Calculated properties

formula, space group, system, method, remark, volume [Å³/atom], lab value
orthorhombic Mg2Pd2Al, "Immm, No. 71", +1.5% uniaxial strain along [001], PBEsol, -, 17.3, -
monoclinic TaTiSi4, "C2/m, No. 12", -, PBEsol, -, 14.2, -
BaP3, C2/m, -, PBEsol, -, 23.8, -
hexagonal Ti2SeO, "P-62m, No. 189", -, BEEF-vdW, -, 14.1, -
tetragonal AlVPd2, "P4/mmm, No. 123", -, mBEEF, -, 13.9, -
Hf3TiBi2P2, P3m1, -, r²SCAN, -, 20.6, -
hexagonal Sc3GaC, "P63/mmc, No. 194", -, PBEsol, -, 17.5, -
monoclinic CaOCl, "C2/m, No. 12", -, PBEsol, -, 20.0, -
alpha-BeCl2, Ibam, -, r2SCAN+D3(BJ), -, 21.6, volume 22.58 Å³/atom (diffraction)
monoclinic CuTi2Sb2P, "Cm, No. 8", -, r²SCAN, -, 18.1, -
tetragonal Ti2RuZn, "P4/mmm, No. 123", -, PET-OMat-S (machine-learned potential), -, 15.1, -
trigonal Pt2ZnGa2, "P-3m1, No. 164", -, MACE-MPA-0 (machine-learned potential), -, 16.7, -
orthorhombic In2AlP3, "C2221, No. 20", -, GFN1-xTB (tight binding), doubtful: the cell isn't fully relaxed, 24.6, -
Ge3ScGaTe6, R3m, -, r2SCAN+rVV10, -, 27.9, -
rhombohedral AgAl4, "R-3m, No. 166", +2% uniaxial strain along [11-20], PET-OMAD-S (machine-learned potential), -, 16.3, -
tetragonal PtS, "P42/m, No. 84", -1.5% uniaxial strain along [110], r²SCAN, -, 17.1, unstrained PtS (P42/mmc): volume 18.36 Å³/atom (diffraction)
tetragonal ZrAuGa2, "P4/mmm, No. 123", at 1.5 GPa, PET-MAD-S 1.6 (machine-learned potential), -, 17.2, -
V6AlGe, Pm-3, -, PBEsol, -, 13.2, -
monoclinic Ga2AsSb, "Cm, No. 8", -, r²SCAN, -, 25.7, -
monoclinic KSnFI2, "P21/m, No. 11", -3% biaxial strain in the (001) plane, HSE06+D3(BJ), -, 29.2, -
scheelite-type BaMoO4, I41/a, -1.5% biaxial strain in the (001) plane, PET-OMat-S (machine-learned potential), -, 17.2, "unstrained BaMoO4 (I41/a): volume 16.67 Å³/atom (298 K, diffraction)"
ZnTe, P6422, +1.5% uniaxial strain along [0001], LAK, -, 27.7, unstrained ZnTe (F-43m): volume 28.22 Å³/atom (diffraction)
Al3AsSb2, P3m1, -, PET-OMAD-S (machine-learned potential), -, 27.0, -
Ba5SSe4, Immm, +1.6% uniaxial strain along [010], optPBE-vdW, -, 36.7, -